Simulation summary

PBE run on PtNi2 [Immm] finished: volume = 12.6 Å³/atom
r2SCAN run on TiTaO₄(110) [I4₁md], 4.8 Å thick film finished: net magnetic moment = 0.17 μB/atom
vdW-DF run on Lu2Sc3N5 [Immm], (010) surface, 9.2 Å film finished: ionization energy = 3.16 eV
PBE run on NaLaW₂O₈ [C2], neutral W vacancy defect (site 1 of 2), 24-atom supercell, referenced to the pure elements (remark: doubtful: it relaxed to a cell whose proportions differ from the given one's by over 8%) finished: formation energy = 11.42 eV
r2SCAN run on ordered Cd₀.₇₅Mg₀.₂₅Se [R-3m] finished: density of states within about 0.4 eV of the Fermi level = 0.090 states/eV per atom
r2SCAN run on RbCuBr₃(010) [Pbcn], 12.2 Å thick film (remark: not the ground state) finished: ionization energy = 5.35 eV
rev-vdW-DF2 run on ordered In₀.₂₅Ga₀.₇₅Se [Cm], freestanding sheet, N = 2 layers finished: mean electron effective mass = 0.14 m_e
LDA run on ordered Ge₀.₂Si₀.₈ [C2/m] (remark: doubtful: it includes the strain energy of another functional's geometry) finished: formation energy = 0.02 eV/atom
HSEsol run on SrBiO₂I(100) [Cmcm], 11.7 Å thick film finished: computed band gap = 2.56 eV
PBE run on A7 Sb(0001), 18.4 Å thick film (remark: doubtful: it includes the strain energy of another functional's geometry) finished: surface energy = 0.11 J/m2
r2SCAN run on B33 ZrNi(001), 6.1 Å thick film finished: computed band gap = 0.00 eV; vs measured: bulk ZrNi (CrB type, Cmcm): band gap = 0 eV (a metal, no gap)
AM05 run on cubic SbNa3 [Fm-3m], (110) surface, 8.0 Å film finished: work function = 3.03 eV
PET-OMat-S (machine-learned potential) run on PtPdNi₂Ge₄ [Pm] finished: volume = 15.2 Å³/atom
PBEsol run on ScTaGe₄ [F222] finished: density of states within about 0.2 eV of the Fermi level = 0.346 states/eV per atom, shear modulus (Hill average) = 91.54 GPa, Young's modulus (Hill average) = 222.0 GPa
PBEsol run on NiCu5, (010) film, about 11 Å thick finished: computed band gap = 0.00 eV
PBEsol run on TaCrN₂ [P-6] finished: volume = 10.1 Å³/atom
PBE run on monoclinic ZrO₂(001), 5.2 Å thick film (remark: doubtful: it includes the strain energy of another functional's geometry) finished: surface energy = 1.04 J/m2; vs measured: ZrO2 (monoclinic, P21/c): mean surface energy = 2.9 J/m² (surface enthalpy, hydrated surface, averaged over facets, calorimetry on nanoparticles)
RPBE run on Ni₃Al₄(001) [C2/m], 4.5 Å thick film finished: computed band gap = 0.00 eV
LDA run on CsAlS₂ [C2/c] finished: volume = 28.3 Å³/atom
HSEsol run on 4H-SnS₂ finished: computed band gap = 1.86 eV; vs measured: band gap = 2.22 eV (4-layer polytype, optical absorption)
PBE run on Si4GeC3 [Cmm2], Sb substituting for Ge, under -3% of biaxial strain in the (110) plane (on the ordered crystal's own axes), 1 in 4 finished: density of states within about 0.4 eV of the Fermi level = 0.100 states/eV per atom
PBEsol run on HfZrTiSiO8 [I-4m2] finished: volume = 11.5 Å³/atom
PBE run on Na₂ReI₆ [R-3] (remark: doubtful) finished: mean electron effective mass = 0.98 m_e
PBE run on Pb₄SnSeTeS₃ [Imm2] finished: volume = 29.0 Å³/atom